Simulation summary

L12 GeMn3 [Pm-3m]; DFT-PBEsol; B_0: 216 GPa [experimental value: GeMn3 (hexagonal kagome, antiferromagnetic, P63/mmc): bulk modulus = 65.9 GPa (single crystal, 300 K, resonant ultrasound spectroscopy)]
Cd2CsNaSb2 [P-3m1]; DFT-PBEsol; B_0: 27 GPa
F4Tl2V [I4/mmm]; PET-OMat-S (machine-learned potential); B_0: 41 GPa
TiTaNiSi3 [Amm2]; MACE-MPA-0 (machine-learned potential); B_0: 168 GPa
Ag2BeS4Sn [I-42m]; DFT-PBEsol; B_0: 70 GPa
Cs5AuO2S [P4/mmm]; MACE-MPA-0 (machine-learned potential); B_0: 21 GPa
Al4Fe5Mn [P4/mmm]; SevenNet-l3i5 (machine-learned potential); B_0: 177 GPa
Ge4Pt [P3_121]; SevenNet-0 (machine-learned potential); B_0: 84 GPa
KLa2O4Rb [P-6m2]; DFT-PBEsol; B_0: 71 GPa
AlOZr3 [Cmcm]; DFT-PBEsol; B_0: 147 GPa
Cr3NNi [P-4m2]; SevenNet-l3i5 (machine-learned potential) (remark: doubtful); B_0: 375 GPa
PtTiGeSi [P4mm]; DFT-PBEsol; B_0: 158 GPa